First-principles data

When LiY2SbO6 in #14 is calculated with HSE06 hybrid DFT, the computed smallest direct band-gap energy Eg,dir is 6.23 eV and the computed electronic band gap Eg with SOC included is 6.15 eV.
When osarsite (OsAsS) in P21/c is calculated with HSE06 hybrid DFT, the computed smallest direct band-gap energy Eg,dir is 2.16 eV and the computed electronic band gap Eg with SOC included is 1.74 eV. In the lab, it shows a band gap of 1.3 eV.
We ran HSE06 hybrid DFT on Sr3Al3Ge2SbO14 in #150 and found that its computed smallest direct band-gap energy Eg,dir is 5.55 eV and its computed electronic band gap Eg with SOC included is 5.46 eV.
When TaTeCl3 in #13 is calculated with r2SCAN meta-GGA, the computed smallest direct band-gap energy Eg,dir is 1.26 eV and the computed electronic band gap Eg with SOC included is 1.17 eV.
When TlB3O5 in C2/c is calculated with r2SCAN meta-GGA, the computed smallest direct band-gap energy Eg,dir is 4.05 eV.
When ordered Ba0.2Ca0.8Te in #166 is calculated with HSE06 hybrid DFT, the computed smallest direct band-gap energy Eg,dir is 2.70 eV and the computed electronic band gap Eg with SOC included is 1.65 eV.
When CsPt2Se3 (cesium platinum selenide) in #166 is calculated with HSE06 hybrid DFT, the computed smallest direct band-gap energy Eg,dir is 1.76 eV and the computed electronic band gap Eg with SOC included is 1.59 eV.
When LiCu2SbO4 in #15 is calculated with HSE06 hybrid DFT, the computed smallest direct band-gap energy Eg,dir is 1.95 eV and the computed electronic band gap Eg with SOC included is 1.91 eV.
We ran HSE06 hybrid DFT on Fe2Ga(AsO4)3 in C2 and found that its computed smallest direct band-gap energy Eg,dir is 4.56 eV, its mass per unit volume is 3.66 g/cm^3 and its E_compound − E_competing phases is 4 meV atom⁻¹.
We ran HSE06 hybrid DFT on BiP9 in P21/m and found that its computed smallest direct band-gap energy Eg,dir is 1.75 eV and its computed electronic band gap Eg with SOC included is 1.71 eV.
When Mo4SiTe8 in #216 is calculated with HSE06 hybrid DFT, the computed smallest direct band-gap energy Eg,dir is 0.65 eV.
We ran HSE06 hybrid DFT on ordered Mg0.75Zn1.25PtO4 in #3 and found that its computed smallest direct band-gap energy Eg,dir is 3.58 eV, its computed electronic band gap Eg with SOC included is 3.54 eV, its mass per unit volume is 7.75 g/cm^3 and its E_compound − E_competing phases is -6 meV atom⁻¹.
When Mg5Ta4O15 (magnesium tantalum oxide) in #1 is calculated with HSE06 hybrid DFT, the computed smallest direct band-gap energy Eg,dir is 5.39 eV.
We ran HSE06 hybrid DFT on SmWN3 (samarium tungsten nitride) in #33 (remark: 4f levels left out) and found that its computed smallest direct band-gap energy Eg,dir is 2.02 eV and its computed electronic band gap Eg with SOC included is 1.99 eV.
We ran HSE06 hybrid DFT on MgAl2Si10O24 in #1 and found that its computed smallest direct band-gap energy Eg,dir is 5.83 eV.
When Cs2MgGeSe4 in #134 is calculated with HSE06+D3, the computed smallest direct band-gap energy Eg,dir is 1.89 eV, the computed electronic band gap Eg with SOC included is 1.65 eV, the mass per unit volume is 4.80 g/cm^3 and the E_compound − E_competing phases is 73 meV atom⁻¹.
When CaLaAgHgO4 in #13 is calculated with HSE06 hybrid DFT, the computed smallest direct band-gap energy Eg,dir is 3.91 eV and the computed electronic band gap Eg with SOC included is 3.70 eV.
We ran HSE06 hybrid DFT on Ba2InSbTe2 in #62 and found that its computed smallest direct band-gap energy Eg,dir is 0.91 eV, its mass per unit volume is 5.56 g/cm^3 and its E_compound − E_competing phases is 120 meV atom⁻¹.
We ran HSE06 hybrid DFT on SmSn2O3Cl in #129 (remark: 4f levels left out) and found that its computed smallest direct band-gap energy Eg,dir is 2.52 eV.
When Mg2InAsTe2 in #36 is calculated with HSE06 hybrid DFT, the computed smallest direct band-gap energy Eg,dir is 2.32 eV and the computed electronic band gap Eg with SOC included is 2.12 eV.
When Nb4KrF22 in #1 is calculated with HSE06 hybrid DFT, the computed smallest direct band-gap energy Eg,dir is 5.55 eV.
We ran HSE06 hybrid DFT on MgAl2O4 in P213 and found that its computed smallest direct band-gap energy Eg,dir is 6.76 eV.
We ran HSE06 hybrid DFT on Al4Nb3O14 in P3 and found that its computed smallest direct band-gap energy Eg,dir is 1.39 eV.
When SrMo2O7 (strontium molybdenum oxide) in #166 is calculated with HSE06 hybrid DFT, the computed smallest direct band-gap energy Eg,dir is 5.39 eV.
We ran HSE06 hybrid DFT on LiAl7O2N6 in #10 and found that its computed smallest direct band-gap energy Eg,dir is 5.34 eV.
When La3NiAlS7 (lanthanum nickel aluminum sulfide) in #173 is calculated with HSE06 hybrid DFT, the computed smallest direct band-gap energy Eg,dir is 3.08 eV.
We ran HSE06 hybrid DFT on GaSeBr in P3m1 and found that its computed smallest direct band-gap energy Eg,dir is 2.60 eV.
When InS (indium sulfide) in #58 is calculated with HSE06 hybrid DFT, the computed smallest direct band-gap energy Eg,dir is 2.65 eV, the mass per unit volume is 4.77 g/cm^3 and the E_compound − E_competing phases is 18 meV atom⁻¹. Measurements on it find a smallest direct gap of 2.58 eV (orthorhombic, single crystal, 10 K, optical absorption) and a density of 5.2 g/cm³ (orthorhombic, 298 K).
We ran HSE06 hybrid DFT on AcSe2 (actinium selenide) in #14 and found that its computed smallest direct band-gap energy Eg,dir is 1.66 eV and its computed electronic band gap Eg with SOC included is 1.13 eV.
We ran HSE06 hybrid DFT on LiAgZnSiO4 in Pc and found that its computed smallest direct band-gap energy Eg,dir is 3.70 eV and its computed electronic band gap Eg with SOC included is 3.08 eV.
When LuGaO3 in P63cm is calculated with HSE06 hybrid DFT, the computed smallest direct band-gap energy Eg,dir is 4.60 eV.
When Ba6Ga10Al2O23(O2) in #5 is calculated with HSE06 hybrid DFT, the computed smallest direct band-gap energy Eg,dir is 4.97 eV and the computed electronic band gap Eg with SOC included is 4.97 eV.